According to optB88-vdW, CuCo5 (P-62m) (remark: doubtful: it includes the strain energy of another functional's geometry) has a formation energy of 0.07 eV per atom.
According to DFT-PBEsol, TiMo2Ga (P4/mmm) has a volume of 15.0 Å³ per atom.
At the DFT-PBEsol level, In4AlSb5 (I-4m2) shows a lowest optical phonon at the zone centre (negative if imaginary) of 34.13 cm⁻¹, a mean lattice thermal conductivity at 300 K of 8.505 W/(m K), a lattice thermal conductivity across the c axis at 300 K of 9.539 W/(m K) and a mean lattice thermal conductivity at 300 K with a single isotope of each element of 8.546 W/(m K).
According to DFT-PBEsol, Zn2SnSiBiAs3 (P1) has a shear modulus (Hill average) of 30.54 GPa, a Young's modulus (Hill average) of 78.08 GPa, a Poisson's ratio (Hill average) of 0.279, a longitudinal speed of sound in a polycrystal of 4.110 km/s, a transverse speed of sound in a polycrystal of 2.277 km/s and an elastic Debye temperature of 258.1 K.
At the BLYP level, ScInAl2N4 (P-4m2) (at 7.5 GPa) shows a calculated smallest direct gap of 2.166 eV.
According to DFT-r2SCAN, Ti2ZrAl6 (P6/mmm) has a density of states within about 0.2 eV of the Fermi level of 0.665 states/eV per atom.
According to DFT (LDA), Al4Pb (I4/m) (remark: without LO-TO splitting) has a highest zone-center phonon of 259 cm⁻¹.
At the DFT-r2SCAN level, ZrWTiN2 (Cc) shows a density of states within about 0.2 eV of the Fermi level of 0.280 states/eV per atom.
At the DFT-PBEsol level, MgPtCuIn (F-43m) shows a volume of 16.0 Å³ per atom.
According to DFT-PBEsol, Gd3AlO (P-4m2) has a volume of 21.1 Å³ per atom.
According to MS2, Nb2Pd (I4/mcm) (under biaxial strain of -1.6% in the (001) plane) has a density of states within about 0.2 eV of the Fermi level of 1.094 states/eV per atom.
According to DFT-r2SCAN, LuNiSiN (P4/nmm) has a volume of 13.0 Å³ per atom.
According to DFT-HSE06, CoCN2 (P6_3/mmc) (-3% (0001) biaxial strain, out-of-plane dimension fixed) has a density of states within about 0.2 eV of the Fermi level of 0.239 states/eV per atom, an energy relative to the unstrained cell of 16.99 meV/atom and a mean in-plane stress, positive in tension of -11.08 GPa.
According to DFT-r2SCAN, RbSc2Cl7 (Cmmm) (under biaxial strain of -1.5% in the (001) plane) has a calculated band gap of 2.86 eV.
At the DFT (LDA) level, Ba2SrO3 (Cmcm) shows a calculated band gap of 2.47 eV.
According to HSE06+D3(BJ), 3R-WS2 (R3m) (+3.6% uniaxial deformation along [11-20], cell otherwise fixed) has a calculated band gap of 1.33 eV. In experiments on unstrained WS2 (3R, R3m), the optical gap is 2.07 eV.
According to DD-RSH-CAM, AgGaTe2 (I-42d) has a calculated band gap of 1.35 eV. As measured, it has a band gap of 1.32 eV.
According to DFT-PBEsol, RaAuSeF (P4/nmm) (under biaxial strain of -0.5% in the (110) plane) has an energy relative to the unstrained cell of 0.188 meV/atom and a mean in-plane stress, positive in tension of -0.273 GPa.
According to PET-OMat-S (machine-learned potential), NaGeSb (P63mc) has a lowest optical phonon at the zone centre (negative if imaginary) of 29.37 cm⁻¹.
At the DFT-PBEsol level, NbV3C4 (Pmmm) shows a volume of 9.4 Å³ per atom.
According to SevenNet-0 (machine-learned potential), TaRu5Si4 (P4/mmm) (+1.5% (110) biaxial strain, out-of-plane dimension fixed) has a lowest optical phonon at the zone centre (negative if imaginary) of 32.72 cm⁻¹.
At the DFT-PBEsol level, Na2Li2CaP2 (R-3m) (-0.8% uniaxial strain along [1-100]) shows an energy relative to the unstrained cell of 0.312 meV/atom and a uniaxial stress, positive in tension of -0.658 GPa.
At the SevenNet-0 (machine-learned potential) level, Ta3Mn3Ir3AlTl2 (Imm2) shows a formation energy of -0.16 eV per atom.
According to SevenNet-l3i5 (machine-learned potential), BaPtGa (P6_3/mmc) has an elastic constant C44 of 14.00 GPa, a Poisson's ratio (Hill average) of 0.408, a longitudinal speed of sound in a polycrystal of 2.828 km/s, a transverse speed of sound in a polycrystal of 1.116 km/s and an elastic Debye temperature of 124.5 K.
At the DFT-r2SCAN level, CaSrF2 (C2/m) shows a lattice constant a of 6.902 Å, a lattice constant b of 3.989 Å, a lattice constant c of 6.887 Å, a density of 3.079 g/cm³, a mean distance to the nearest neighbour of 2.438 Å and a mean distance from Ca to its 6 nearest neighbours of 2.429 Å.
According to DFT-PBEsol, LaAlBr6 (Fm-3m) has a calculated band gap of 2.41 eV.
According to DFT-PBEsol, Sr4PtAu (P4/mmm) has a phonon-limited resistivity at 300 K of 33.4 μΩ cm.
At the DFT-HSE06 level, HfZr2Cu (P4/mmm) (+0.8% biaxial strain in the (001) plane) shows a volume of 20.4 Å³ per atom.
According to DFT-HSE06, InGa2AlSb4 (I-4) has a lattice constant a of 6.251 Å, a lattice constant c of 12.47 Å, a density of 5.236 g/cm³ and a mean distance to the nearest neighbour of 2.681 Å.
According to PET-MAD-S 1.6 (machine-learned potential), TaNb2 (Cmmm) (remark: without LO-TO splitting) has a highest zone-center phonon of 183 cm⁻¹.
At the DFT-r2SCAN level, MgHg4Se5 (I-4m2) shows a lowest optical phonon at the zone centre (negative if imaginary) of 14.51 cm⁻¹.
At the DFT-PBEsol level, LiHf2N3 (P-3m1) shows a bulk modulus of 147 GPa.